Simulation summary

According to DFT-r2SCAN, Pt2Cd in No. 141 has a V/N of 16.4 Å3/atom. According to DFT-r2SCAN, Er5P4Se in No. 71 has a V/N of 22.2 Å3/atom. According to DFT-r2SCAN, CuScS2 in P3m1 has a V/N of 18.1 Å3/atom. Measurements on it find a volume of 18.40 Å³/atom (diffraction). According to DFT-r2SCAN, BiSc6S3 in No. 11 has a V/N of 20.9 Å3/atom. According to DFT-r2SCAN, Ca7ZnHf12O32 in No. 8 has a V/N of 14.1 Å3/atom. According to DFT-HSE06, double perovskite Sr2CoNbO6 in No. 225 has a V/N of 11.6 Å3/atom. According to DFT-r2SCAN, Ti3FeAs2 in No. 26 has a V/N of 15.1 Å3/atom. At the HSEsol level, Cd8Si8Sb15S in C2 shows a V/N of 29.0 Å3/atom. At the DFT-r2SCAN level, MnNiAl2 in No. 139 shows a V/N of 12.7 Å3/atom. At the HSEsol level, LiAg7Mg16Ga8Te32 in No. 121 shows a V/N of 31.4 Å3/atom. At the DFT-r2SCAN level, Tb2Ni2Zn in Immm shows a V/N of 18.2 Å3/atom. At the DFT-HSE06 level, BeSiAsP in No. 9 shows a V/N of 17.7 Å3/atom. At the DFT-r2SCAN level, ZrRh2Cu in No. 123 shows a V/N of 14.8 Å3/atom. According to DFT-r2SCAN, ordered Sn0.5Ge0.5S2 in No. 82 has a V/N of 26.5 Å3/atom. According to r²SCAN+rVV10, Ca3Ti2O7 in Cmc21 has a V/N of 11.8 Å3/atom. At the DFT-r2SCAN level, NaAcS2 in R-3m shows a V/N of 27.5 Å3/atom. At the r²SCAN+rVV10 level, MgZrN2 in No. 166 shows a V/N of 11.4 Å3/atom. According to r²SCAN+rVV10, La5Te5S2 in No. 12 has a V/N of 33.2 Å3/atom. According to DFT-r2SCAN, Bi3RuO7 in No. 20 has a V/N of 14.2 Å3/atom. At the MS2 level, ScNbNi6 in No. 194 shows a V/N of 12.0 Å3/atom. At the DFT-HSE06 level, Ag2CdGeSe4 in I-4 shows a V/N of 26.7 Å3/atom. According to DFT-r2SCAN, IrZn16Sn15As24N8 in P1 has a V/N of 21.5 Å3/atom. At the DFT-r2SCAN level, SrAu3Zn2 in Cmcm shows a V/N of 20.9 Å3/atom. According to r²SCAN+U, Sr15Ni16ZrO48 in No. 1 has a V/N of 12.0 Å3/atom.